According to PET-OMat-S (machine-learned potential), InGaSeTe (P3m1) (remark: doubtful: it includes the strain energy of another functional's geometry) has a formation enthalpy of -0.40 eV per atom.
At the PBE+D3(BJ) level, tin zirconium selenide (Sn3ZrSe8) (No. 164) (cell parameters taken from Sn3GeSe8) shows an average distance from each atom to its closest neighbor of 2.709 Å and an average Zr-site bond length (6 nearest neighbors) of 2.695 Å.
According to r2SCAN, NiAs-type titanium arsenide ((0001) biaxial strain, ε∥ = +1.6%, ε⊥ = 0) has an average distance from each atom to its closest neighbor of 2.630 Å, a shortest Ti–neighbor distance in the first coordination shell of 2.630 Å and a longest Ti bond length in the first coordination shell of 2.630 Å.
According to AM05, Sc2Si3N4O3 (No. 113) has an average electron effective mass of 1.12 mₑ.
According to MACE-MPA-0 (machine-learned potential), cubic CaNbO3 (remark: without LO-TO splitting) has a highest phonon wavenumber at q = 0 (without LO–TO splitting) of 586 cm⁻¹.
According to r2SCAN, ordered Cd0.5Mg0.5S0.75Te0.25 (No. 47) (at 4 gigapascals) has a calculated E_gap of 0.00 eV.
At the PBEsol level, LaAuCdCu (F-43m) (at 4 GPa) shows a near-Fermi-level density of states (DOS, window half-width ≈ 0.2 eV) of 0.853 states/eV per atom and an average band velocity magnitude at EF of 4.652 10⁵ m/s.
According to TPSS, scandium indium aluminum nitride (ScInAl4N6) (No. 8) has a calculated smallest direct gap of 2.962 eV.
At the PBE+D4 level, silver calcium aluminum arsenide (AgCaAlAs2) (No. 47) shows a near-Fermi-level density of states (DOS, window half-width ≈ 0.2 eV) of 0.345 states/eV per atom.
At the PBEsol+U level, MnZnTi2O6 (R3) (+2.25% shear strain between [1-100] and [11-20]) shows a max. atomic spin moment ms of 4.595 Bohr magnetons.
According to GLLB-SC, ordered Cd0.5Zn0.5S (No. 186) ((10-10) biaxial strain, ε∥ = +2%, ε⊥ = 0) has a hole conductivity effective mass (directional harmonic mean) of 0.522 mₑ.
At the SevenNet-0+D3(BJ) (machine-learned potential) level, ordered Sn0.25Si0.75O2 (No. 12) (C2/m ordering) shows a relative energy vs. P2/m ordering of 1.133 meV atom⁻¹.
At the LDA level, Fe2Pt3 intermetallic (No. 166) (ferromagnetic configuration) (remark: doubtful) shows a near-Fermi-level density of states (DOS, window half-width ≈ 0.4 eV) of 1.470 states/eV per atom and an electron spin polarization in an energy window around EF of -7.41 %.
According to PET-MAD-S 1.6 (machine-learned potential), a sheet of boron nitride (BN) (uniaxial ε = -1.2% along the shortest lattice translation) has a min. optical phonon freq. at Γ (imag. as negative) of 694.9 cm⁻¹.
At the rev-vdW-DF2 level, K4P3I3 (Cm) shows a cell volume per atom of 43.6 Å³ per atom.
At the PBE+D3(BJ) level, ordered TaWSe3.5Te0.5 (No. 1) (under uniaxial strain of +1.6% in the [001] direction) (remark: doubtful: it relaxed to a cell whose proportions differ from the given one's by over 8%) shows a cell volume per atom of 21.2 Å³ per atom.
As measured, MnSi (P213) has a saturation moment per atom of 0.2 μB (magnetization measurement). At the LDA level, B20 manganese monosilicide shows a magnetic moment of 0.49 μ_B/atom.
According to WC, Ag3BrI2 (No. 164) (remark: without LO-TO splitting) has a highest phonon wavenumber at q = 0 (without LO–TO splitting) of 122 cm⁻¹.
According to PBEsol, a sheet of Ge2S3Se has a calculated smallest direct gap of 0.341 eV.
At the PET-OMat-S (machine-learned potential) level, PtCuAl (I4mm) (remark: without LO-TO splitting) shows a highest phonon wavenumber at q = 0 (without LO–TO splitting) of 271 cm⁻¹.
According to r2SCAN, a sheet of InGaSe2 has a cell length a of 3.895 Å, an average distance from each atom to its closest neighbor of 2.562 Å, a vertical height h between the lowest and highest atoms of 5.070 Å, a shortest Ga–neighbor distance in the first coordination shell of 2.508 Å and a longest Ga bond length in the first coordination shell of 2.621 Å.
According to MACE-MPA-0 (machine-learned potential), Ge6C5 (No. 12) has a cell volume per atom of 12.7 Å³ per atom.
According to PBEsol, Sn2GeC (No. 156) has a calculated density of 6.168 g cm⁻³, an average distance from each atom to its closest neighbor of 2.217 Å, a cell length a of 3.868 Å, a unit-cell parameter c of 6.692 Å and an average C-site bond length (4 nearest neighbors) of 2.237 Å.
At the PW91 level, CuAu-ordered Al0.5Ga0.5N shows an average electron effective mass of 0.24 mₑ.
According to PET-OMAD-S+D3(BJ) (machine-learned potential), AlB3N4 (No. 12) (at 4 gigapascals) has a cell volume per atom of 8.6 Å³ per atom.
According to PBEsol, iron disilicide (FeSi2) (No. 69) (cell parameters taken from FeGe2) has a near-Fermi-level density of states (DOS, window half-width ≈ 0.4 eV) of 0.454 states/eV per atom and a max. atomic spin moment ms of 1.260 Bohr magnetons.
At the PBE level, silver iodide (Ag2I3) (No. 167) shows a calculated E_gap of 0.00 eV.
At the MACE-MPA-0 (machine-learned potential) level, ordered InP0.75As0.25 (No. 166) ((10-10) in-plane biaxial strain of -0.8%) shows a ΔE vs. the undeformed cell of 1.026 meV atom⁻¹ and an avg. in-plane stress (+ = tension) of -0.957 GPa.
According to AM05, palladium indium selenide (Pd8In2Se) (No. 123) has a near-Fermi-level density of states (DOS, window half-width ≈ 0.4 eV) of 0.353 states/eV per atom.
At the PBE level, MnCoPdNi intermetallic (No. 47) ((100) in-plane biaxial strain of -1%) shows a cell length a of 3.733 Å, a cell length b of 3.678 Å, a unit-cell parameter c of 3.680 Å, a calculated density of 9.169 g cm⁻³, an average distance from each atom to its closest neighbor of 2.601 Å and a shortest Mn–neighbor distance in the first coordination shell of 2.601 Å.
Experiment gives Hf0.5Ti0.5O2 (Pbcn) a density of 7.21 g/cm³. At the PBEsol level, ordered Hf0.5Ti0.5O2 (No. 31) shows a cell length a of 3.882 Å, a cell length b of 6.208 Å, a unit-cell parameter c of 9.223 Å, a calculated density of 4.338 g cm⁻³, an average distance from each atom to its closest neighbor of 1.883 Å and a shortest Ti–neighbor distance in the first coordination shell of 1.790 Å.
As measured, ZrO2 (Fm-3m) has a volume of 11.34 Å³/atom (diffraction). According to PBEsol, cubic zirconia (No. 225) has a cell volume per atom of 10.8 Å³ per atom.